## InAl<sub>3</sub>Sb<sub>3</sub>As [P3m1]
LDA results
lowest optical phonon at the zone centre (negative if imaginary): 33.14 cm⁻¹

## Hg<sub>2</sub>Zn<sub>3</sub>S<sub>3</sub>Te<sub>2</sub> [R3m]
r2SCAN results
formation energy: -0.49 eV per atom

## ZrAu<sub>2</sub>Al [Fm-3m]
AM05 results
volume: 17.7 Å³ per atom

## ScHfV<sub>2</sub>P<sub>2</sub> [I4mm]
r2SCAN results
volume: 15.1 Å³ per atom

## AgSb<sub>2</sub> [P-3m1]
r2SCAN results
density: 7.573 g/cm³
mean distance to the nearest neighbour: 2.933 Å
lattice constant a: 4.133 Å
lattice constant c: 5.209 Å
mean distance from the Ag site to its 6 nearest neighbours: 2.933 Å

## HfTiGe<sub>4</sub> [Amm2], (001)-plane biaxial strain: +2.4%
HISS+SOC results
theoretical band gap: 0.00 eV

## CaScZn4 [Pmmm]
LDA results
formation energy: -0.31 eV per atom

## Mg2HfZrRh4 [P4/mmm]
SCAN results
density of states within about 0.2 eV of the Fermi level: 0.221 states/eV per atom

## Ba<sub>4</sub>TeSe<sub>3</sub> [R-3m]
r2SCAN results
volume: 38.4 Å³ per atom

## La<sub>2</sub>Ag<sub>6</sub>AlGa<sub>3</sub> [P-6m2]
vdW-DF-cx results
theoretical band gap: 0.00 eV

## HgZn<sub>4</sub>S<sub>5</sub> [I-4], (001)-plane biaxial strain: +1.6%
r2SCAN results
energy relative to the unstrained cell: 2.638 meV/atom
mean in-plane stress, positive in tension: 1.259 GPa

## Ga<sub>2</sub>AsSb [P3m1], pressure: 2 GPa
r2SCAN results
lowest optical phonon at the zone centre (negative if imaginary): 38.38 cm⁻¹

## Ga<sub>2</sub>AlPN<sub>2</sub> [Imm2]
PET-OMAD-S (machine-learned potential) results
bulk modulus: 136 GPa

## SnHf2SiO8 [P2/m]
PBEsol results
hole mass (harmonic mean over directions): 1.886 m_e
shear modulus (Hill average): 103.5 GPa
Young's modulus (Hill average): 268.6 GPa
Poisson's ratio (Hill average): 0.298
longitudinal speed of sound in a polycrystal: 6.801 km/s

## MgPdTe [F-43m]
r2SCAN results
volume: 21.4 Å³ per atom

## Zr<sub>2</sub>Pt<sub>2</sub>GaSb [I-42d]
HSE06 results
theoretical band gap: 1.43 eV

## Ca3SiO [Imma]
BEEF-vdW results
lowest optical phonon at the zone centre (negative if imaginary): 15.33 cm⁻¹

## Sn2S3Se [P-1]
r2SCAN+D3(BJ) results
volume: 24.2 Å³ per atom

## LaAg2InO4 [P-3m1]
SevenNet-0 (machine-learned potential) results
bulk modulus: 84 GPa

## CaWO4 [P2/c], +0.8% biaxial strain in the (100) plane
PBEsol results
remark: without LO-TO splitting
highest zone-center phonon: 889 cm⁻¹
expt.: unstrained CaWO4 (I41/a): highest zone-centre phonon = 911 cm⁻¹ (room-temperature Raman scattering)

## Al<sub>2</sub>Se<sub>5</sub> [I4/m]
AM05 results
elastic Debye temperature: 248.9 K

## Ca<sub>2</sub>Rh<sub>3</sub>P [R-3m]
LDA results
density of states within about 0.2 eV of the Fermi level: 0.521 states/eV per atom

## BaMgGa3 [I-4m2]
PBEsol results
remark: without LO-TO splitting
highest zone-center phonon: 233 cm⁻¹

## Ba3Y [Fm-3m]
HSE06 results
formation energy: 0.23 eV per atom